KNF5 (C2/m) was studied in r²SCAN+rVV10, where its mean atoms-in-molecules (AIM) basin volume for K equals 18.7 Å3, its mean atoms-in-molecules (AIM) basin volume for N equals 9.6 Å3 and its mean atoms-in-molecules (AIM) basin volume for F equals 15.0 Å3.

Rb2Be2Si2O7 (Pnn2) was studied in HSE, where its calculated lowest direct bandgap equals 6.24 eV and its calculated E<sub>g</sub>^SOC equals 6.24 eV.

Ta<sub>2</sub>CuP (P2<sub>1</sub>/m) was studied in r²SCAN, where its absorptive part ε<sub>2</sub> of the interband dielectric function averaged from 800 to 2500 nm equals 41.

Within r²SCAN, ScZrAgIn (F-43m) is found to have a local magnetic moment on Sc of 0.34 μ_B, a local magnetic moment on Zr of 0.46 μ_B, a local magnetic moment on Ag of 0.04 μ_B and a local magnetic moment on In of -0.04 μ_B.

Sr3In2Ge4 (C2/m) was studied in r²SCAN, where its NN Ge–Ge separation equals 2.66 Å, its closest In–Ge contact distance equals 2.69 Å and its closest Sr–Ge contact distance equals 3.07 Å.

Within r²SCAN+rVV10, Rb<sub>2</sub>TeCl<sub>2</sub>F<sub>4</sub> (I4/mmm) is found to have a number of electrons in occupied 4p states per Rb atom of 6.0, a centre of gravity of the occupied Rb 4p states with respect to the top of the valence band of -9.13 eV, a number of electrons in occupied 5s states per Te atom of 1.8, a centre of gravity of the occupied Te 5s states with respect to the top of the valence band of -8.61 eV, a number of electrons in occupied 5p states per Te atom of 1.6 and a centre of gravity of the occupied Te 5p states with respect to the top of the valence band of -5.72 eV.

BiPtTeO6 (P-31c) was studied in r²SCAN, where its shear modulus G equals 51.0 GPa, its Young's modulus E equals 136 GPa, its ν equals 0.34, its density ρ equals 8.41 g/cc, its K equals 130 GPa and its universal anisotropy index (5G_V/G<sub>R</sub> + K<sub>V</sub>/K<sub>R</sub> − 6) equals 0.67.

Ca<sub>11</sub>Mg<sub>9</sub>Zn<sub>4</sub> (Cmmm) was studied in r²SCAN, where its bare plasma frequency ω<sub>pl</sub> equals 3.75 eV, its rms band velocity at the Fermi level equals 4.33 ×10⁵ m/s, its resistivity–mean free path product (ρλ) equals 17.4 ×10⁻¹⁶ Ω m², its smallest intraband plasma frequency equals 3.30 eV, its maximum plasma frequency equals 4.17 eV and its resistivity–mean free path product along the best axis equals 13.6 ×10⁻¹⁶ Ω m².

Within r²SCAN shifted to the HSE06 gap, HgCdO<sub>2</sub> (R-3m) is found to have a long-wavelength refractive index of 2.19, a high-frequency relative permittivity of 4.80, an index of refraction at 589 nm of 2.30, a birefringence Δn at long wavelengths of 0.347, a birefringence at 589 nm of 0.370 and an E<sub>onset</sub> (direct absorption, α = 1/μm) of 2.92 eV.

orthorhombic lithium gallium diselenide was studied in r²SCAN, where its slope of E<sub>g</sub> versus pressure equals 86.9 meV/GPa, its calculated ∂E<sub>g</sub>/∂(ln V) equals -3.36 eV, its calculated volume deformation potential of the minimum direct band gap equals -3.36 eV and its K equals 38.7 GPa.

Zr<sub>4</sub>C<sub>2</sub>P (Cmcm) was studied in r²SCAN, where its PDOS(E<sub>F</sub>) of zirconium 4d orbitals per eV per atom of Zr equals 0.45, its PDOS(E<sub>F</sub>) of carbon 2p orbitals per eV per atom of C equals 0.068 and its PDOS(E<sub>F</sub>) of phosphorus 3p orbitals per eV per atom of P equals 0.034.

Within r²SCAN+U, potassium manganese trichloride (KMnCl<sub>3</sub>) (Pnma) is found to have an energy above the hull (EAH) of 0.0 meV per atom and a density ρ of 2.70 g/cc. In experiments on KMnCl3 (tetragonal perovskite), the density is 2.67 g/cm³ (flotation in toluene).

KHgI<sub>3</sub>·H<sub>2</sub>O (Pna2<sub>1</sub>) was studied in r²SCAN+rVV10, where its closest O–H contact distance equals 0.97 Å, its closest Hg–I contact distance equals 2.73 Å, its closest K–O contact distance equals 2.74 Å and its closest H–I contact distance equals 2.82 Å.

Within r²SCAN + spin-orbit coupling, MnPtCuZn (F-43m) is found to have a magnetocrystalline anisotropy coefficient of 6.29 MJ/m³ and a magneto-crystalline anisotropy energy E<sub>MCA</sub> of 2.2 meV per magnetic atom.

(NH4)2Mn(SO4)F3 (P21/c) was studied in r²SCAN+U+rVV10, where its number of electrons in occupied 3p states per S atom equals 1.2, its centre of gravity of the occupied S 3p states with respect to the top of the valence band equals -6.70 eV, its number of electrons in occupied 2p states per O atom equals 4.9, its centre of gravity of the occupied O 2p states with respect to the top of the valence band equals -3.45 eV, its number of electrons in occupied 2p states per F atom equals 5.7 and its centre of gravity of the occupied F 2p states with respect to the top of the valence band equals -3.47 eV.

Cu<sub>5</sub>Si<sub>2</sub>Se<sub>7</sub> (C2) was studied in r²SCAN, where its number of electrons in occupied 3d states per Cu atom equals 9.7, its Cu 3d-band center vs. E<sub>F</sub> (occupied states) equals -2.04 eV, its number of electrons in occupied 3p states per Si atom equals 2.3, its number of electrons in occupied 4p states per Se atom equals 4.7 and its Se 4p-band center vs. E<sub>F</sub> (occupied states) equals -3.84 eV.

Pt<sub>6</sub>Cu<sub>5</sub>As (Immm) was studied in r²SCAN, where its formation enthalpy equals -0.2 eV atom⁻¹.

Within r²SCAN+rVV10, C<sub>6</sub>H<sub>6</sub>Au<sub>2</sub>N<sub>4</sub>Sn (C2/c) is found to have a V/N of 15 Å^3/atom. As measured, C6H6Au2N4Sn (C2/c) has a volume of 16.35 Å³/atom (295 K, diffraction).

LaRe<sub>2</sub>Si<sub>2</sub> (Imma) was studied in r²SCAN, where its DOS at the Fermi level (SOC included) equals 0.32 per eV per atom.

Within r²SCAN, CsInP2O7 (P21/c) is found to have a formation enthalpy of -2.4 eV atom⁻¹.

Within r²SCAN+rVV10 shifted to the HSE06 gap, C14H13F3O5 (P-1) is found to have a principal refractive index at 589 nm (axis inclined 36° to c) of 1.57, a refractive index at 589 nm in a direction 33° from the a axis of 1.72 and a 589 nm refractive index along an indicatrix axis inclined at 9° to b of 1.75.

Within r²SCAN, Sr3In2Si4 (C2/m) is found to have a shear modulus G of 29.6 GPa, a Young's modulus E of 74.0 GPa, a ν of 0.25, a density ρ of 4.34 g/cc, a K of 47.9 GPa and a universal anisotropy index (5G_V/G<sub>R</sub> + K<sub>V</sub>/K<sub>R</sub> − 6) of 1.0.

BaSr<sub>2</sub>Sc<sub>2</sub>O<sub>6</sub> (I4/mmm) was studied in r²SCAN, where its elastic stiffness C11 equals 152 GPa, its elastic stiffness C12 equals 108 GPa, its elastic stiffness C13 equals 67.0 GPa, its elastic stiffness C33 equals 184 GPa, its elastic stiffness C44 equals 50.0 GPa and its elastic stiffness C66 equals 80.0 GPa.

Within r²SCAN shifted to the HSE06 gap + spin-orbit coupling, KPb2BiCl8 (P2/m) is found to have an E<sub>onset</sub> (direct absorption, α = 1/μm) of 3.08 eV, a calculated offset of the absorption onset above the band gap of 0.37 eV, an E<sub>onset</sub> (direct absorption, α = 10/μm) of 3.22 eV, an α<sub>direct</sub> at λ = 589 nm of 0.00 per μm and an ideal PCE at 0.5 μm absorber thickness (direct transitions only) of 3.1 %.

Within r²SCAN+U, Ba3Cr2SbO9 (Ama2) is found to have an average Bader charge of Ba of 1.60 e, an average Bader charge of Cr of 1.94 e, an average Bader charge of Sb of 3.07 e and an average Bader charge of O of -1.31 e.

Within r²SCAN+rVV10, C₄H₈AgFN₈ (P1̄) is found to have an energy above the hull (EAH) of 123 meV per atom, a cohesive energy of 4.43 eV atom⁻¹ and a density ρ of 2.29 g/cc.

Rb<sub>3</sub>UNp<sub>2</sub>Se<sub>6</sub> (C2/m) was studied in r²SCAN+rVV10, where its local magnetic moment on U equals 2.64 μ_B and its local magnetic moment on Np equals 3.78 μ_B.

The Mössbauer hyperfine parameters of 99Ru in Sr<sub>3</sub>Ru<sub>2</sub>Ge<sub>7</sub> (Cmmm) was studied in r²SCAN, where its isomer shift at Ru nuclei with respect to a metallic Ru absorber equals -0.32 mm/s, its nuclear quadrupole coupling constant of ruthenium equals -0.25 mm/s, its electric field gradient V<sub>zz</sub> at Ru equals -3.23 ×10²¹ V/m² and its ruthenium electric field gradient (EFG) asymmetry parameter equals 0.11.

Hf2Ni2AlSb (I-42d) was studied in r²SCAN, where its energy spacing of the two uppermost valence bands equals 0.00 eV.

Within r²SCAN+rVV10, CaLaTe<sub>2</sub> (P4/mmm) is found to have an elastic stiffness C11 of 88.0 GPa, an elastic stiffness C12 of 55.0 GPa, an elastic stiffness C13 of 13.0 GPa, an elastic stiffness C33 of 125 GPa, an elastic stiffness C44 of 16.4 GPa and an elastic stiffness C66 of 59.4 GPa.

Within r²SCAN, (H<sub>3</sub>O)K(HSO<sub>4</sub>)<sub>2</sub> (P2<sub>1</sub>/c) is found to have a number of electrons in occupied 3p states per K atom of 6.0, a centre of gravity of the occupied K 3p states with respect to the top of the valence band of -10.27 eV, a number of electrons in occupied 1s states per H atom of 0.4, a centre of gravity of the occupied H 1s states with respect to the top of the valence band of -8.30 eV, a number of electrons in occupied 3p states per S atom of 1.3 and a centre of gravity of the occupied S 3p states with respect to the top of the valence band of -6.02 eV.

Within r²SCAN+U shifted to the HSE06 gap, Ca<sub>2</sub>Cr<sub>2</sub>O<sub>7</sub> (C2/m) is found to have a calculated offset of the absorption onset above the band gap of 0.10 eV, an E<sub>onset</sub> (direct absorption, α = 10/μm) of 2.37 eV, an α<sub>direct</sub> at λ = 589 nm of 0.00 per μm and an ideal PCE at 0.5 μm absorber thickness (direct transitions only) of 15.3 %.